Simulation summary

Ge3 Si2 Sn1 [P3m1, no. 156], neutral Ge<sub>Sn</sub> defect (site 1 of 2), periodic cell with 48 atoms by r²SCAN => mean radial displacement of the defect's first coordination shell (positive outward) -0.122 Å, max. displacement of host atoms 0.147 Å
ZnS [P42/mnm], (001) surface, 11.4 Å film by GGA-PBEsol => surface energy per unit area 0.55 J/m^2
molybdenum(IV) telluride (MoTe<sub>2</sub>) [P2<sub>1</sub>/m, no. 11], Sb<sub>Te</sub> defect (site 2 of 4), 12.5% Sb substitution by LDA => electronic density of states near the Fermi level (within about 0.4 eV) 0.381 states/eV per atom
As4 Br4 Nb1 Ta1 V2, nanosheet by GGA-PBEsol => total magnetic moment per atom 0.17 μB per atom
diarsenic tritelluride (As<sub>2</sub>Te<sub>3</sub>) [C2/m, no. 12], nanosheet, 1-layer by PBE+D3(BJ) => ionization potential (IP) 4.70 eV
Al1 In1 P2 [P-4m2, no. 115], neutral V<sub>Al</sub> defect, 32-atom host supercell, chemical potentials taken from the elemental phases by SevenNet-0 (machine-learned potential) => formation enthalpy 3.20 eV
Cr1 S4 Ti1 [P2/m, no. 10], nanosheet, 2 ML by HSEsol => computed E<sub>gap</sub> 0.00 eV
Al4 As1 P3 [P-4m2, no. 115], neutral V<sub>P</sub> defect (site 2 of 2), 32-atom simulation cell, +1.5% equibiaxial strain parallel to (001) by r²SCAN (remark: doubtful) => M<sub>tot</sub> per cell 0.999 μ_B
boron monoarsenide (BAs) [P6<sub>3</sub>/mmc, no. 194], nanosheet, 4 ML by rev-vdW-DF2 => electron affinity 5.08 eV
Al1 Ga3 O6 [Cm, no. 8], neutral V<sub>O</sub> defect (site 5 of 6), periodic cell with 30 atoms by GGA-PBEsol => mean radial displacement of the defect's first coordination shell (positive outward) -0.115 Å, max. displacement of host atoms 0.392 Å
Al1 B1 N2 [P3m1, no. 156], (11-20)-oriented surface, t<sub>film</sub> = 5.7 Å by r²SCAN => surface energy per unit area 0.75 J/m^2
Ga2AlAsSb2 [P3m1], (11-20) surface, 4.2 Å film by PET-OMAD-S (machine-learned potential) => surface energy per unit area 0.48 J/m^2
Ge1 Mo1 Si1 [P2<sub>1</sub>/m, no. 11], (010)-oriented surface, t<sub>film</sub> = 5.1 Å by GGA-PBE => work function Φ 4.57 eV
EuCd2As2 [P-3m1], (0001) surface, 21.3 Å film by r²SCAN => work function Φ 3.25 eV
ferroelectric lithium metaniobate [R3c, no. 161], (11-20)-oriented surface, t<sub>film</sub> = 7.7 Å by r²SCAN => ionization potential (IP) 7.49 eV
hcp Ru [P63/mmc], (0001) surface, 4.2 Å film by PBE+SOC => electronic density of states near the Fermi level (within about 0.2 eV) 1.332 states/eV per atom
C3 Nb1 Ta1 Ti1 [P3m1, no. 156] by LDA => bulk modulus B<sub>0</sub> 322 GPa
Al3 Ga1 N4 [P6<sub>3</sub>mc, no. 186] by MACE-MPA-0 (machine-learned potential) => average volume per atom 10.9 Å^3/atom
Cd3 S2 Se3 Te1 Zn3 [P31m, no. 157], neutral V<sub>Cd</sub> defect, 36-atom host supercell, chemical potentials taken from the elemental phases by MACE-MPA-0+D3(BJ) (machine-learned potential) => formation enthalpy 2.07 eV
Al1 In1 Mg1 O4 [R3m, no. 160], (11-20)-oriented surface, t<sub>film</sub> = 8.3 Å by r²SCAN => surface energy per unit area 1.40 J/m^2
rock-salt indium mononitride [Fm-3m, no. 225], (110)-oriented surface, t<sub>film</sub> = 9.8 Å by GGA-PBEsol => electronic density of states near the Fermi level (within about 0.2 eV) 0.146 states/eV per atom
Al2 As1 In2 P1 Sb2 [Pm, no. 6] by r²SCAN (remark: doubtful: it includes the strain energy of another functional's geometry) => mixing energy relative to InAlAsSb and InAlPSb in the R3m structure 1.428 meV/atom
Cs1 Ga1 Se3 [P2<sub>1</sub>/c, no. 14], (010)-oriented surface, t<sub>film</sub> = 12.8 Å by PBE0@PBE => computed E<sub>gap</sub> 3.60 eV; vs experimental value: bulk Cs1 Ga1 Se3 (monoclinic, one-dimensional chains with diselenide units, P21/c): band gap = 2.17 eV (powder, UV/vis diffuse reflectance)
2H-WTe2 [P63/mmc], sheet, 3 layers by RPBE => electron affinity 3.48 eV